DFT results

[r2SCAN+D3(BJ)] BTe (R-3m, #166): calculated band gap = 1.58 eV
[r²SCAN] Na2SrSnTe4 (I-42m, #121): formation energy = -1.01 eV/atom
[ωB97X] CaPbSSe (R3m): calculated smallest direct gap = 6.289 eV
[r²SCAN] HgAl2 (Fm-3m, #225): volume = 20.2 Å³/atom
[MACE-MPA-0 (machine-learned potential)] ScAl4N5 (I-4m2, #119): formation energy = -1.43 eV/atom
[SevenNet-l3i5 (machine-learned potential)] Ti3Ag5 (Amm2, #38): highest zone-centre vibration of the computed cell = 198.8 cm⁻¹, energy of mixing from Ti and Ag in the P63/mmc structure = 69.48 meV/atom
[HSE06] In4Au4BiSb3 (P-43m, #215), on the lattice of In4Ni4BiSb3: density of states within about 0.4 eV of the Fermi level = 0.394 states/eV per atom
[r2SCAN+SOC] YPd2Al (P63/mmc), +1.12% shear strain between [11-20] and [1-100]: calculated band gap = 0.00 eV
[AM05] ZrNbAlC (P63mc, #186): density of states within about 0.2 eV of the Fermi level = 0.334 states/eV per atom
[r²SCAN] BaIrPdO6 (P312, #149), -1.6% biaxial strain in the (0001) plane: lattice constant a = 5.145 Å, lattice constant c = 5.868 Å, density = 6.567 g/cm³, mean distance to the nearest neighbour = 2.015 Å, shortest distance from Pd to its first shell of neighbours = 1.987 Å, longest distance from Pd to its first shell of neighbours = 1.987 Å
[r²SCAN] aluminum niobate (AlNbO4) (F-43m, #216), at 6 GPa: static dielectric constant = 3.8; vs experimental value: AlNbO4 (C2/m) at ambient pressure: static permittivity 12 (ceramic, at microwave frequency)
[TASK] WMo2S2Se4 (Cm, #8), +2.4% uniaxial strain along [010], other dimensions held: calculated band gap = 0.98 eV
[HSE06] TiIr2In (I4/mmm, #139): calculated band gap = 0.00 eV
[PET-OMat-S (machine-learned potential)] Ti5WIn2 (I4/mmm, #139): shear modulus (Hill average) = 49.10 GPa, Young's modulus (Hill average) = 128.2 GPa, elastic constant C11 = 205.9 GPa, elastic constant C12 = 47.85 GPa, elastic constant C13 = 86.82 GPa, elastic constant C33 = 139.7 GPa
[SCAN] Pt (R-3m): volume = 14.9 Å³/atom; vs experimental value: Pt (Fm-3m): volume 15.08 Å³/atom (diffraction)
[SCAN+rVV10] WPtCu (P-6m2, #187): density of states within about 0.2 eV of the Fermi level = 0.351 states/eV per atom, mean Fermi velocity = 6.393 10⁵ m/s
[HISS] HgIn4P4Se (R3m, #160): mean electron effective mass = 0.09 m_e
[MACE-MPA-0 (machine-learned potential)] Os2Se5 (C2/m, #12): volume = 25.3 Å³/atom
[r2SCAN+D3(BJ)] SnTeSe4 (C2/m) (remark: without LO-TO splitting): highest zone-center phonon frequency = 243 cm-1
[PBEsol] YPdLi4 (F-43m, #216) (remark: without LO-TO splitting): highest zone-center phonon frequency = 584 cm-1
[r²SCAN] K2VBr3F (Immm, #71), on the lattice of K2VCl3F: net magnetic moment = 0.43 μB/atom
[LDA] cobaltite (cobalt sulfarsenide): volume = 13.6 Å³/atom; vs experimental value: volume 14.49 Å³/atom (diffraction)
[HSE06] Hf3Ti3In2 (C222): volume = 20.0 Å³/atom
[r²SCAN] ceria (cerium dioxide) (Fm-3m, #225), +0.75% uniaxial strain along [001] (remark: without LO-TO splitting): highest zone-center phonon frequency = 437 cm-1; vs experimental value: unstrained CeO2 (cubic fluorite, Fm-3m): highest zone-centre phonon 464 cm⁻¹ (ceramic, 300 K, Raman scattering)